Formula & Symmetry & Case & Functional & Result & experiment \\
\hline
potassium lithium selenide K$_5$LiSe$_3$ & P-62m, hexagonal & - & PBE & a-axis length 8.786 angstrom; unit-cell edge length c 4.861 angstrom; crystallographic density D$_x$ 2.245 g/cm3; mean nearest-neighbour (NN) spacing 2.948 angstrom; smallest first-neighbour distance of selenium 2.501 angstrom; largest Se–ligand distance in the first coordination shell 2.501 angstrom & - \\
orthorhombic TiNiSi & - & at a pressure of 6 GPa & PBE & a-axis length 6.089 angstrom; lattice parameter b 3.626 angstrom; unit-cell edge length c 6.963 angstrom; crystallographic density D$_x$ 5.817 g/cm3; mean nearest-neighbour (NN) spacing 2.377 angstrom; smallest first-neighbour distance of titanium 2.558 angstrom & TiNiSi (Pnma): a = 6.139 Å (powder, Guinier X-ray diffraction, on the paper's own axes) \\
Ga$_3$AsSb$_2$ & P3m1, trigonal & [1-100] axis strained uniaxially by +2.4% & PBEsol & a-axis length 4.291 angstrom; unit-cell edge length c 10.29 angstrom; crystallographic density D$_x$ 5.423 g/cm3; mean nearest-neighbour (NN) spacing 2.553 angstrom; smallest first-neighbour distance of antimony 2.619 angstrom; largest Sb–ligand distance in the first coordination shell 2.654 angstrom & - \\
SnGe9 & Imm2 & - & PBEsol & a-axis length 4.071 angstrom; lattice parameter b 20.37 angstrom; unit-cell edge length c 5.762 angstrom; crystallographic density D$_x$ 5.369 g/cm3; mean nearest-neighbour (NN) spacing 2.471 angstrom; smallest first-neighbour distance of germanium 2.455 angstrom & - \\
TiIrPd2Si4 & Pm & +1% biaxial strain in the (001) plane & PBEsol & a-axis length 5.243 angstrom; lattice parameter b 3.911 angstrom; unit-cell edge length c 6.087 angstrom; crystallographic density D$_x$ 8.247 g/cm3; mean nearest-neighbour (NN) spacing 2.468 angstrom; smallest first-neighbour distance of titanium 2.521 angstrom & - \\
VAsP & Pnma, orthorhombic & - & PBE & a-axis length 6.513 angstrom; lattice parameter b 3.298 angstrom; unit-cell edge length c 8.039 angstrom & - \\
SnGeSTe & R3m & -2.4% biaxial strain in the (0001) plane & PBEsol & a-axis length 4.013 angstrom; unit-cell edge length c 21.10 angstrom; crystallographic density D$_x$ 5.941 g/cm3; mean nearest-neighbour (NN) spacing 2.758 angstrom; smallest first-neighbour distance of tin 2.716 angstrom; largest Sn–ligand distance in the first coordination shell 2.716 angstrom & - \\
CuBiSCl$_2$ & Cmcm, orthorhombic & - & PBE+D3(BJ) & a-axis length 4.015 angstrom; lattice parameter b 12.54 angstrom; unit-cell edge length c 8.458 angstrom; crystallographic density D$_x$ 5.855 g/cm3; mean nearest-neighbour (NN) spacing 2.554 angstrom; smallest first-neighbour distance of bismuth 2.702 angstrom & a = 3.969, b = 12.786, c = 8.597 Å (X-ray diffraction on powder and single crystals, on the paper's own axes) \\
VSSe & P-6m2 & -1% biaxial strain in the (0001) plane & PBE+D3(BJ) & a-axis length 3.184 angstrom; unit-cell edge length c 11.96 angstrom; crystallographic density D$_x$ 5.125 g/cm3; mean nearest-neighbour (NN) spacing 2.405 angstrom; smallest first-neighbour distance of sulfur 2.354 angstrom; largest S–ligand distance in the first coordination shell 2.354 angstrom & - \\
lanthanum lead hafnium oxide La$_2$PbHfO$_6$ & R-3, rhombohedral & at a pressure of 1.5 GPa & r2SCAN & a-axis length 6.159 angstrom; unit-cell edge length c 14.55 angstrom; crystallographic density D$_x$ 7.918 g/cm3; mean nearest-neighbour (NN) spacing 2.179 angstrom; smallest first-neighbour distance of oxygen 2.084 angstrom; largest O–ligand distance in the first coordination shell 2.084 angstrom & - \\
WMoS$_3$Se & P3m1, trigonal & [1-100] axis strained uniaxially by -1.5% & PBE+D3(BJ) & a-axis length 3.149 angstrom; unit-cell edge length c 24.60 angstrom; crystallographic density D$_x$ 7.089 g/cm3; mean nearest-neighbour (NN) spacing 2.414 angstrom; smallest first-neighbour distance of tungsten 2.395 angstrom; largest W–ligand distance in the first coordination shell 2.527 angstrom & - \\
SnSi$_4$C$_3$Ge$_2$ & R3m, rhombohedral & - & PBEsol & a-axis length 3.460 angstrom; unit-cell edge length c 44.04 angstrom; crystallographic density D$_x$ 4.500 g/cm3; mean nearest-neighbour (NN) spacing 2.009 angstrom; smallest first-neighbour distance of tin 2.146 angstrom; largest Sn–ligand distance in the first coordination shell 2.146 angstrom & - \\
AuIn2Sn2Sb & R3m & -1.2% biaxial strain in the (0001) plane & r2SCAN & a-axis length 4.467 angstrom; unit-cell edge length c 28.42 angstrom; crystallographic density D$_x$ 7.968 g/cm3; mean nearest-neighbour (NN) spacing 2.898 angstrom; smallest first-neighbour distance of tin 2.783 angstrom; largest Sn–ligand distance in the first coordination shell 3.267 angstrom & - \\
copper aluminum chloride CuAlCl$_4$ & P2/m, monoclinic & [100] axis strained uniaxially by +1.2% & PBE+D3(BJ) & a-axis length 5.820 angstrom; lattice parameter b 3.458 angstrom; unit-cell edge length c 6.237 angstrom; crystallographic density D$_x$ 3.076 g/cm3; mean nearest-neighbour (NN) spacing 2.348 angstrom; smallest first-neighbour distance of copper 2.459 angstrom & - \\
Mn3AlB2 & P63/mmc & - & PBE & a-axis length 2.918 angstrom; unit-cell edge length c 17.30 angstrom & - \\
titanium vanadium silicide TiVSi$_2$ & Cmmm, orthorhombic & at a pressure of 12 GPa & PBE & a-axis length 3.404 angstrom; lattice parameter b 4.106 angstrom; unit-cell edge length c 7.361 angstrom; crystallographic density D$_x$ 5.003 g/cm3; mean nearest-neighbour (NN) spacing 2.482 angstrom; smallest first-neighbour distance of titanium 2.556 angstrom & - \\
europium silver indium arsenide Eu$_4$Ag$_3$InAs$_4$ & P-6m2, hexagonal & - & LDA & a-axis length 4.464 angstrom; unit-cell edge length c 15.38 angstrom; crystallographic density D$_x$ 8.424 g/cm3; mean nearest-neighbour (NN) spacing 2.769 angstrom; smallest first-neighbour distance of arsenic 2.577 angstrom; largest As–ligand distance in the first coordination shell 2.581 angstrom & - \\
ordered Hf$_{0.75}$Zr$_{0.25}$N & C2/m, monoclinic & [001] axis strained uniaxially by -1% & PBEsol & a-axis length 10.60 angstrom; lattice parameter b 3.192 angstrom; unit-cell edge length c 5.466 angstrom; crystallographic density D$_x$ 12.44 g/cm3; mean nearest-neighbour (NN) spacing 2.234 angstrom; smallest first-neighbour distance of hafnium 2.225 angstrom & - \\
delafossite CuRhO$_2$ & R-3m, rhombohedral & - & PBEsol & a-axis length 3.071 angstrom; unit-cell edge length c 16.95 angstrom; crystallographic density D$_x$ 7.143 g/cm3; mean nearest-neighbour (NN) spacing 1.879 angstrom & a = 3.082, c = 17.094 Å (powder X-ray diffraction at room temperature) \\
ordered Sb$_2$Se$_{2.5}$S$_{0.5}$ & - & two-dimensional (2D) nanosheet & PBEsol & a-axis length 3.913 angstrom; lattice parameter b 14.10 angstrom; mean nearest-neighbour (NN) spacing 2.609 angstrom; thickness between the outermost atoms 6.863 angstrom; smallest first-neighbour distance of selenium 2.616 angstrom; largest Se–ligand distance in the first coordination shell 3.150 angstrom & - \\
zirconium nitride ZrN & P6$_3$/mmc, hexagonal & [0001] axis strained uniaxially by -0.5% & r2SCAN & a-axis length 3.190 angstrom; unit-cell edge length c 5.461 angstrom; crystallographic density D$_x$ 7.263 g/cm3; mean nearest-neighbour (NN) spacing 2.292 angstrom; smallest first-neighbour distance of nitrogen 2.292 angstrom; largest N–ligand distance in the first coordination shell 2.292 angstrom & unstrained ZrN (Fm-3m): density = 7.32 g/cm³ (theoretical density) \\
barium strontium titanium oxide BaSrTi$_2$O$_6$ & I4mm, tetragonal & +1.2% (001) biaxial strain & r2SCAN & a-axis length 5.655 angstrom; unit-cell edge length c 7.884 angstrom; crystallographic density D$_x$ 5.488 g/cm3; mean nearest-neighbour (NN) spacing 2.115 angstrom; smallest first-neighbour distance of oxygen 1.898 angstrom; largest O–ligand distance in the first coordination shell 2.044 angstrom & - \\
ordered Ge$_{0.25}$Si$_{0.75}$ & P3m1, trigonal & -1.2% (0001) biaxial strain & PBE & a-axis length 3.849 angstrom; unit-cell edge length c 19.39 angstrom; crystallographic density D$_x$ 3.141 g/cm3; mean nearest-neighbour (NN) spacing 2.372 angstrom; smallest first-neighbour distance of silicon 2.360 angstrom; largest Si–ligand distance in the first coordination shell 2.426 angstrom & - \\
Co-Ag-Cu compound CoAg$_2$Cu & Ama2, orthorhombic & [010] axis strained uniaxially by -2% & PBEsol & a-axis length 4.341 angstrom; lattice parameter b 9.358 angstrom; unit-cell edge length c 5.463 angstrom; crystallographic density D$_x$ 10.12 g/cm3; mean nearest-neighbour (NN) spacing 2.558 angstrom; smallest first-neighbour distance of copper 2.483 angstrom & - \\
ZrCr4Si2 & P42/mnm & - & PBE & a-axis length 6.860 angstrom; unit-cell edge length c 4.030 angstrom & - \\
In4Al2As3Sb3 & P3m1 & +0.8% uniaxial strain along [11-20] & PBEsol & a-axis length 4.374 angstrom; unit-cell edge length c 21.38 angstrom; crystallographic density D$_x$ 5.141 g/cm3; mean nearest-neighbour (NN) spacing 2.630 angstrom; smallest first-neighbour distance of antimony 2.663 angstrom; largest Sb–ligand distance in the first coordination shell 2.834 angstrom & - \\
scandium bismuth iron oxide ScBiFe$_2$O$_6$ & R3, rhombohedral & non-spin-polarized & LDA & a-axis length 5.211 angstrom; unit-cell edge length c 12.68 angstrom; crystallographic density D$_x$ 7.714 g/cm3; mean nearest-neighbour (NN) spacing 1.948 angstrom & - \\
ordered Sn$_{0.875}$Si$_{0.125}$ & Cm, monoclinic & -0.75% (001) biaxial strain & PBEsol & a-axis length 16.64 angstrom; lattice parameter b 4.479 angstrom; unit-cell edge length c 7.837 angstrom; crystallographic density D$_x$ 5.497 g/cm3; mean nearest-neighbour (NN) spacing 2.709 angstrom; smallest first-neighbour distance of silicon 2.628 angstrom & - \\
InScN2 & P3m1 & +1% biaxial strain in the (0001) plane & PBEsol & a-axis length 3.571 angstrom; unit-cell edge length c 5.383 angstrom; crystallographic density D$_x$ 5.246 g/cm3; mean nearest-neighbour (NN) spacing 2.116 angstrom; smallest first-neighbour distance of nitrogen 2.096 angstrom; largest N–ligand distance in the first coordination shell 2.183 angstrom & - \\
TaW$_3$CN$_3$ & Cm, monoclinic & - & PBEsol & a-axis length 13.19 angstrom; lattice parameter b 3.039 angstrom; unit-cell edge length c 5.287 angstrom; crystallographic density D$_x$ 13.40 g/cm3; mean nearest-neighbour (NN) spacing 1.975 angstrom; angle β between the conventional lattice vectors a and c 113.1 deg & - \\
Ge$_2$PbC$_3$ & P3m1, trigonal & [0001] axis strained uniaxially by -1.5% & r2SCAN & a-axis length 3.403 angstrom; unit-cell edge length c 8.538 angstrom; crystallographic density D$_x$ 7.534 g/cm3; mean nearest-neighbour (NN) spacing 1.906 angstrom; smallest first-neighbour distance of germanium 2.056 angstrom; largest Ge–ligand distance in the first coordination shell 2.082 angstrom & - \\
indium fluoride InF$_3$ & Pm-3m, cubic & - & PBE & a-axis length 4.193 angstrom; crystallographic density D$_x$ 3.870 g/cm3; mean nearest-neighbour (NN) spacing 2.097 angstrom; smallest first-neighbour distance of indium 2.097 angstrom; largest In–ligand distance in the first coordination shell 2.097 angstrom & InF3 (hexagonal, R-3c): density = 4.39 g/cm³ (298 K) \\